DFT results

Calculations on W4Se3Te5 (space group P3m1) (+1.6% biaxial strain in the (0001) plane) with rev-vdW-DF2 yield a unit cell dimension a of 3.501 Å, a length of lattice vector c of 27.22 Å, a density of 9.251 g/cm³, a ⟨d$_{NN}$⟩ of 2.657 Å, a shortest W nearest-neighbour distance of 2.579 Å and a distance from tungsten to the furthest atom in its first coordination sphere of 2.740 Å.

In the lab, CoPb2TeO6 (P21/c) shows an ordered moment of 2.43 μB (monoclinic ordered double perovskite, for Co, 5 K, neutron powder diffraction). Calculations on monoclinic double perovskite CoPb$_2$TeO$_6$ (space group P2$_1$/c) with DFT-r2SCAN yield a maximum spin magnetic moment on a single atom of 2.680 μB.

With DFT-PBE, we obtain for Mo2Ta2CN3 (space group P3m1) an E$_f$ of -0.63 eV per atom.

With PET-OMat-S (machine-learned potential), we obtain for L12 YAl3 (space group Pm-3m) an average volume per atom of 19.4 Å^3/atom.